First-principles data

| Compound | Space group | System | Theory | Remark | Calculated electronic band gap [eV] | measured |
|---|---|---|---|---|---|---|
| GeSi5N8 | I-4 | - | HSE06 | - | 5.13 | - |
| monoclinic HgLiO | C2/c | at 2.5 gigapascals | HSE06 | - | 2.00 | - |
| orthorhombic GaSBr | Pmmn | - | HSE06@PBE | - | 2.24 | - |
| PbSnS2 | Pmn21 | - | rev-vdW-DF2 | - | 1.17 | PbSnS2 (Pnma): optical gap 1.05 eV |
| Os4CaSb12 skutterudite | - | - | r2SCAN | - | 0.00 | - |
| monoclinic ordered Hf0.5Zr0.5Cl4 | P2 | at 2 gigapascals | vdW-DF-cx | - | 3.21 | - |
| trigonal ordered MoS1.25Se0.25Te0.5 | P3m1 | - | r²SCAN+rVV10 | - | 0.00 | - |
| hexagonal NiRhCo2P2 | P-62m | at 10 gigapascals | r2SCAN | - | 0.00 | - |
| rhombohedral RuZrN2 | R-3m | +1.5% [11-20] uniaxial strain | HSE06@PBE | - | 1.68 | - |
| monoclinic NbTaO5 | P2/m | - | HSE06 | - | 3.15 | - |
| CaSnF6 | R-3 | - | GW (G0W0@PBE) | - | 9.59 | - |
| monoclinic Ta2ZrMgO8 | Cm | - | HSE06@PBE | - | 5.14 | - |
| rhombohedral ordered Hf0.5Zr0.5O2 | R-3m | - | r2SCAN | - | 3.94 | - |
| rhombohedral ZnGaInO4 | R3m | +1.6% (0001) biaxial strain | vdW-DF-cx | - | 1.10 | unstrained ZnGaInO4 (R-3m): band gap 3.27 eV (powder, optical gap) |
| cubic BaTiO3 | Pm-3m | -1% biaxial strain in the (001) plane | WC | - | 1.72 | unstrained BaTiO3 (Pm-3m): band gap 3.41 eV (thermal gap from high-temperature equilibrium conductivity (above 600 C), conductivity minimum vs PO2) |
| wurtzite ZnO | P63mc | - | HSE06@PBE | - | 2.56 | band gap 3.3 eV (adamantine, 300 K) |
| monoclinic ordered MoS0.75Te1.25 | Pm | - | LDA | - | 0.00 | - |
| orthorhombic GaAgOSe | Pmm2 | at 2 gigapascals | LDA | - | 0.00 | - |
| MgNiO2 | R-3m | - | PBEsol | doubtful | 1.27 | - |
| monoclinic ordered Sn0.5Ge1.5SiN4 | Pm | +0.8% (001) biaxial strain | HSE06@PBE | - | 3.54 | - |
| monoclinic ordered Mg0.5Hg1.5GeSe4 | C2 | - | HSE06 | - | 1.33 | - |
| orthorhombic SnCs2Br2I4 | Imm2 | +1.6% [001] uniaxial strain, lateral dimensions fixed | HSE06@PBE | - | 1.28 | SnCs2Br2I4 (alloy, Fm-3m): optical gap 1.4 eV (film, UV-vis-NIR absorption edge) |
| Sc3GaN4 | Pmmm | - | GW (G0W0@PBE) | - | 1.24 | - |
| orthorhombic WTiLiO5 | Amm2 | +0.75% [001] uniaxial strain | PBE | - | 0.00 | - |